Calculated properties

Experimentally, NaInSi2O6 (C2/c) has a volume of 11.59 Å³/atom (diffraction). At the r2SCAN level, NaInSi₂O₆ (#15) shows a volume of 11.7 Å³/atom.

Measurements on Sr3P4O13 (P-1) find a volume of 13.49 Å³/atom (diffraction). According to r2SCAN, tristrontium tetraphosphate (Sr₃P₄O₁₃) (#2) has a volume of 13.5 Å³/atom.

At the r2SCAN level, BaRuF₆ (#166) shows a volume of 14.6 Å³/atom.

According to r2SCAN, SrHfN₂ (#129) has a volume of 16.7 Å³/atom.

In experiments on K2NaCrF6 (Fm-3m), the volume is 14.17 Å³/atom (293 K, diffraction). According to r²SCAN+U, K2NaCrF6 (Fm-3m) has a volume of 14.0 Å³/atom.

According to r²SCAN+U, V₂Si₄O₁₁ (#2) has a volume of 11.5 Å³/atom.

At the r2SCAN level, Hg₂SnSiP₄ (#82) shows a volume of 23.2 Å³/atom.

At the r²SCAN+rVV10 level, zinc phosphorus triselenide (Zn₂P₂Se₆) (#148) shows a volume of 22.8 Å³/atom.

In experiments on KSnPS4 (P21/c), the volume is 24.97 Å³/atom (100 K, diffraction). According to r2SCAN, KSnPS4 (P21/c) has a volume of 26.9 Å³/atom.

According to r2SCAN, CuInSiS₄ (#82) has a volume of 21.8 Å³/atom.

According to r²SCAN+rVV10, Ag₂MgSiSe₄ (#121) has a volume of 24.8 Å³/atom.

At the r²SCAN+U level, ScInCrF₆ (#5) shows a volume of 17.7 Å³/atom.